Calculations on a sheet of rhombohedral Bi2Se3 (space group R-3m) (2 layers) with MACE-MPA-0+D3(BJ) (machine-learned potential) yield a cleavage energy of 0.37 J/m².

Calculations on a neutral Th_Fe center in ThFe₂CSi (space group #63) (30 atoms per supercell, pure elements as reference) with SevenNet-l3i5 (machine-learned potential) yield a formation energy of 3.17 eV.

Calculations on a neutral S-on-Se antisite (next to 3 Nb) in NbSn2S4Se2 (space group P3m1) (36-atom cell, from the pure elements) with PET-MAD-S 1.6 (machine-learned potential) (remark: doubtful: it includes the strain energy of another functional's geometry) yield a formation energy of -0.32 eV.

Calculations on an I_S center in a sheet of molybdenum sulfide (MoS₂) (12.5% I doping) with LDA (VWN) yield a calculated widest gap near the Fermi level of 1.006 eV and a calculated gap between filled and empty levels of 0.000 eV.

With RPBE, we obtain for the (110) face of tungsten germanide (WGe₂) (space group #139) (film 4.7 angstroms in thickness) (remark: doubtful: it includes the strain energy of another functional's geometry) a surface energy of 1.42 J/m².

Calculations on a Sb_S center (site 6 of 8) in tungsten molybdenum vanadium sulfide (W₂MoVS₈) (space group #156) (3.12% Sb doping) with PBE+D3(BJ) yield a density of states within about 0.4 eV of the Fermi level of 0.248 states/eV per atom, a spin polarisation near the Fermi level of -16.71 %, a net spin moment of the cell of 2.986 μB and a largest spin moment on one atom of 0.697 μB.

With optB88-vdW, we obtain for the anatase-type ZrO₂ (001) surface (space group #141) (film 10.7 angstroms in thickness) an ionization energy of 5.92 eV.

Calculations on the (111) surface of Cu2O (space group Pn-3m) (5.0 Å film) with vdW-DF-cx yield an ionization energy of 5.39 eV. As measured, it has an ionisation energy of 5.62 eV (cuprite, simple cubic, (111) face, 300 K, photoemission with 6 eV laser light).